C12H6Br4 (C2/c): theory against experiment

### Volume
| source | value | notes |
|---|---|---|
| r2SCAN+rVV10 | 14.1 Å³/atom | calculated |
| lab | 14.44 Å³/atom | 110 K, diffraction |